Simulation summary

1. GeSiW [I4mm, no. 107], In_{Si} center, 11.1% In: r²SCAN+SOC N(E) within ~0.4 eV of E_F 0.216 states/eV per atom
2. Si2CGe [P-4m2], N substituting for C, 1 in 8: DFT-LDA N(E) within ~0.4 eV of E_F 0.186 states/eV per atom
3. HfSnS2Se2, sheet: DFT (PBE) unit-cell edge length a 3.720 Å, unit cell dimension b 6.610 Å, mean nearest-neighbor separation 2.586 Å, thickness excluding van der Waals radii 3.085 Å, average nearest-neighbor distance around S (CN = 3) 2.602 Å
4. Mg2SnPBr3 [P4/mmm]: DFT (PBEsol) formation energy from the elements -0.90 eV/atom
5. zirconium tantalum carbide (ZrTaC₂) [R3̄m, no. 166], (112̄0) face, 4.8 Å film: DFT (PBEsol) N(E) within ~0.2 eV of E_F 0.499 states/eV per atom
6. chromium gallium carbide MAX phase [P6₃/mmc, no. 194]: DFT (r2SCAN) unit-cell edge length a 2.854 Å, cell length c 12.40 Å; vs experiment: a = 2.88, c = 12.61 Å
7. β-NaFeO2-type magnesium silicon nitride(0 1 0), 6.5 Å film: LAK theoretical direct band gap 3.464 eV; vs experiment: MgSiN2 (Pna21): smallest direct gap 6.35 eV (film, optical transmittance)
8. silicon carbide (SiC) [C2/m, no. 12], (1 0 0) face, 19.9 Å film: DFT-LDA E_vac − E_CBM 3.80 eV; vs experiment: SiC (4H, P63mc): electron affinity 3.2 eV
9. zirconium tantalum carbide (ZrTa₂C₃) [P3̄m1, no. 164]: PW91 N(E) within ~0.4 eV of E_F 0.296 states/eV per atom
10. thallium titanium fluoride (Tl₂TiF₆) [P3̄m1, no. 164], (112̄0) face, 5.9 Å film: PBEsol+U VBM depth below vacuum 7.44 eV
11. vanadium tungsten silicide (VWSi₄) [Cmmm, no. 65]: PET-OMat-S (machine-learned potential) mean atomic volume 13.3 A^3/atom
12. AlBGa₂Sb₄ [R3m, no. 160], neutral Sbᵢ center, 32-atom cell, from the pure elements: DFT-LDA (remark: doubtful: it includes the strain energy of another functional's geometry) formation enthalpy 2.64 eV